Simulation summary

With optB88-vdW, we obtain for a sheet of Re₃Se₄Cl in P1̄ (layer count 1) (remark: doubtful: it includes the strain energy of another functional's geometry) a cleavage energy of 0.43 J/m².
With PBE, we obtain for cubic SrF2 in Fm-3m (remark: doubtful: it includes the strain energy of another functional's geometry) an energy of formation of -3.93 eV per atom. As measured, it has a formation enthalpy of -1217.7 kJ/mol (298 K).
With RPBE+D3, we obtain for PbCl2-type BaCl₂ a calculated band gap of 5.23 eV.
Calculations on a C_As center in ordered AlP₀.₇₅As₀.₂₅ in Amm2 (biaxial ε_∥ = -1.2% on (001), doping level 1/4) with revTPSS yield a calculated widest gap near the Fermi level of 1.345 eV and a calculated gap between filled and empty levels of 0.000 eV.
Calculations on Y2TaNbO8 in C2 with r²SCAN yield a lattice constant a of 7.029 Å, a lattice constant b of 10.98 Å and a lattice constant c of 5.076 Å.
Calculations on a neutral N vacancy (site 2 of 2) in β-Ge3N4 in P63/m (28-atom cell, N-rich) with PBEsol+D3(BJ) (remark: doubtful: it includes the strain energy of another functional's geometry) yield a defect formation energy of 3.10 eV.
Calculations on a (001) film of HfC (about 9 Å thick) with PBEsol yield a work function of 4.06 eV.
Calculations on WZ AlAs(112̄0) (film thickness 12.1 Å) with PBE yield a surface energy of 0.64 J/m².
With r²SCAN, we obtain for NiPdCoFe₃(010) in Amm2 (film thickness 3.6 Å) a net moment of 2.05 μB per atom.
With PBE, we obtain for BiIn(101̄0) in P6₃/mmc (film thickness 14.4 Å) (remark: doubtful: it includes the strain energy of another functional's geometry) a surface energy of 0.20 J/m².
Calculations on P substituting for C (site 1 of 6) in MoSi2C3 in P3m1 (1 in 24) with PBE (remark: doubtful: the average over energy may be far from the value at the Fermi level itself, and can even change the other way) yield a density of states within about 0.4 eV of the Fermi level of 0.357 states/eV per atom.
Calculations on InTe in R3m with SevenNet-l3i5+D3(BJ) (machine-learned potential) yield a volume of 34.9 Å³ per atom. Experiment gives InTe (Fm-3m) a volume of 29.22 Å³/atom (diffraction).
Calculations on Sc₂AlN₃ in C2/m with PBE yield a density of 4.162 g/cm³, a mean distance to the nearest neighbour of 2.142 Å, a lattice constant a of 16.07 Å, a lattice constant b of 3.097 Å, a lattice constant c of 5.395 Å and a β of the conventional cell of 109.2 °.
Calculations on the (100) surface of In2NP in Pmn21 (7.6 Å film) with PBEsol yield a surface energy of 0.78 J/m².
With HSE06, we obtain for monoclinic SnCu₂S₃(010) (film thickness 5.7 Å) a calculated smallest direct gap of 1.286 eV.
With PBEsol, we obtain for ordered PbS₀.₅Se₀.₅(112̄0) in P3m1 (film thickness 10.4 Å) an ionization potential of 4.49 eV.